Within PET-MAD-S 1.6 (machine-learned potential), Cu<sub>2</sub>HgGeSe<sub>3</sub>Te [Ama2, No. 40] is found to have a mean atomic volume of 24.6 Å³ per atom.
In the lab, C9H11ClN2O (P-1) shows a volume of 10.41 Å³/atom (293 K, diffraction). Within HSE06+D3, C<sub>9</sub>H<sub>11</sub>ClN<sub>2</sub>O [P-1, No. 2] is found to have a mean atomic volume of 10.0 Å³ per atom.
Within GGA-PBEsol, PdAgCuS<sub>4</sub> [Imma, No. 74] (at a pressure of 6 GPa) is found to have a mean atomic volume of 17.0 Å³ per atom.
HfTa<sub>2</sub>Pt<sub>2</sub>S<sub>10</sub> [C2/m, No. 12] (+1.5% (001) biaxial strain) was studied in r2SCAN+D3(BJ), where its mean atomic volume equals 20.3 Å³ per atom.
MgTaCo<sub>6</sub> [P4/mmm, No. 123] was studied in BLYP, where its mean atomic volume equals 12.7 Å³ per atom.
NiPtAgCuAl<sub>4</sub> [Pmm2, No. 25] was studied in EAM (force field), where its mean atomic volume equals 14.9 Å³ per atom.
Within GGA-PBEsol, KHg<sub>4</sub>Bi<sub>3</sub> [P4/mmm, No. 123] is found to have a mean atomic volume of 31.4 Å³ per atom.
Zn2SSe [P-4m2] was studied in MACE-MPA-0 (machine-learned potential), where its mean atomic volume equals 21.9 Å³ per atom.
When CoGa (Pm-3m) is measured, the volume is 11.92 Å³/atom (diffraction). B2 CoGa [Pm-3m] was studied in r²SCAN, where its mean atomic volume equals 11.5 Å³ per atom.
HgGeBi<sub>2</sub> [I-42d, No. 122] was studied in r²SCAN, where its mean atomic volume equals 35.1 Å³ per atom.
Within GGA-PBEsol, Ca3Sc3Si2TaO14 [P321] is found to have a mean atomic volume of 12.9 Å³ per atom.
Co<sub>3</sub>Ge [P6<sub>3</sub>/mmc, No. 194] was studied in r2SCAN+rVV10, where its mean atomic volume equals 11.2 Å³ per atom.
Within r²SCAN, Ga2B3N3P2 [I-4m2] (at 6 GPa) (remark: doubtful: the cell's symmetry or starting geometry may have kept it from a lower structure) is found to have a mean atomic volume of 9.9 Å³ per atom.
Within HSE, HfZr<sub>2</sub>Ni<sub>4</sub>Ge<sub>4</sub> [Immm, No. 71] (uniaxial strain ∥ [100]: -0.5%) is found to have a mean atomic volume of 14.8 Å³ per atom.
Pb<sub>2</sub>CdSnTe<sub>4</sub> [Cccm, No. 66] (uniaxial strain ∥ [100]: +1.6%) was studied in PET-OMat-S (machine-learned potential), where its mean atomic volume equals 33.3 Å³ per atom.
ZnGa<sub>6</sub>Al [P4/mmm, No. 123] (at a pressure of 10 GPa) was studied in DFT-LDA, where its mean atomic volume equals 14.8 Å³ per atom.
La<sub>2</sub>Ag<sub>3</sub>Sn<sub>6</sub> [I4mm, No. 107] was studied in GGA-PBEsol, where its mean atomic volume equals 25.0 Å³ per atom.
Al<sub>2</sub>GeSe [I-42d, No. 122] (-0.8% (001) biaxial strain) was studied in MS1, where its mean atomic volume equals 23.7 Å³ per atom.
CdHg<sub>3</sub>Zn<sub>3</sub>Te<sub>7</sub> [R3m, No. 160] (-2.4% (0001) biaxial strain) was studied in GGA-PBEsol, where its mean atomic volume equals 30.7 Å³ per atom.
Within GGA-PBEsol, Ag<sub>3</sub>ReF<sub>7</sub> [Cm, No. 8] is found to have a mean atomic volume of 14.9 Å³ per atom.
ReF<sub>6</sub> [R-3, No. 148] was studied in r2SCAN+D3(BJ) (remark: doubtful), where its mean atomic volume equals 14.0 Å³ per atom.
Within CHGNet 0.3.0 (machine-learned potential), RbCdCl2Br [P4/mmm] (-1% uniaxial strain along [001]) is found to have a mean atomic volume of 31.4 Å³ per atom.
When unstrained Nb2O5 (C2/m) is measured, the volume is 14.64 Å³/atom (diffraction). Within HSE, R-Nb<sub>2</sub>O<sub>5</sub> (-0.75% (100) biaxial strain) is found to have a mean atomic volume of 13.8 Å³ per atom.
Within r²SCAN, Sc<sub>6</sub>SnGeS<sub>4</sub> [C2/m, No. 12] (uniaxial strain ∥ [010]: +1%) is found to have a mean atomic volume of 19.5 Å³ per atom.
Within PET-OMat-S (machine-learned potential), CeFe2Mg3 [#191] is found to have a mean atomic volume of 20.0 Å³ per atom.
KClF<sub>6</sub> [R-3m, No. 166] was studied in DFT-LDA, where its mean atomic volume equals 13.6 Å³ per atom.
Within PET-OMat-S (machine-learned potential), ordered GaP<sub>0.2</sub>As<sub>0.8</sub> [Imm2, No. 44] is found to have a mean atomic volume of 23.2 Å³ per atom.
MgZn<sub>4</sub>Se<sub>2</sub>Te<sub>3</sub> [R3m, No. 160] was studied in GGA-PBEsol, where its mean atomic volume equals 26.6 Å³ per atom.
Within GGA-PBEsol, NbGeO<sub>4</sub> [Cmmm, No. 65] is found to have a mean atomic volume of 10.6 Å³ per atom.
Within r2SCAN+SOC, ZrV2S [Cmcm] is found to have a mean atomic volume of 14.8 Å³ per atom.
Ta2IrO6 [P-3m1] was studied in GGA-PBEsol, where its mean atomic volume equals 10.3 Å³ per atom.
HfSSe [C2/m, No. 12] (at a pressure of 6 GPa) was studied in r2SCAN+D3(BJ), where its mean atomic volume equals 21.0 Å³ per atom.